Simulation summary

Hf5C5O2 (space group No. 12) by SevenNet-0 (machine-learned potential) → cell volume per atom 12.1 Å3/atom
L12 InAg3, +1.6% biaxial strain in the (111) plane, other dimensions held by PBE (remark: without LO-TO splitting) → highest-frequency Γ mode without LO–TO splitting 129 cm^-1
NiPtFe2 (space group No. 47) by PET-OMat-S (machine-learned potential) → formation energy per atom -0.14 eV atom⁻¹
TiO2 (space group Fd-3m) by HSE06 → calculated Eg^dir 4.756 eV [observed: TiO2 (anatase, I41/amd): smallest direct gap 3.5 eV]
MoWSe2Te2 (space group No. 156), -1.5% uniaxial strain along [11-20] by RPBE (remark: doubtful) → conduction-band effective mass 0.55 m₀
sodium iron trifluoride (NaFeF3) (space group No. 63) by PBE → unit cell dimension a 3.128 Å, lattice parameter b 10.45 Å, c lattice constant 7.472 Å, ρ 3.694 g cm⁻³, average nearest-neighbor distance 2.139 Å [observed: a = 3.138, b = 10.209, c = 7.459 Å (300 K, diffraction, on the paper's own axes)]
SiGe7 (space group No. 156) by PBEsol → cell volume per atom 22.4 Å3/atom
Ni3PdRu4Si4 (space group No. 6), -1% uniaxial strain along [010] by PET-OMat-S (machine-learned potential) → strain-induced change in total energy 0.863 meV/atom, tension-positive uniaxial stress -2.158 GPa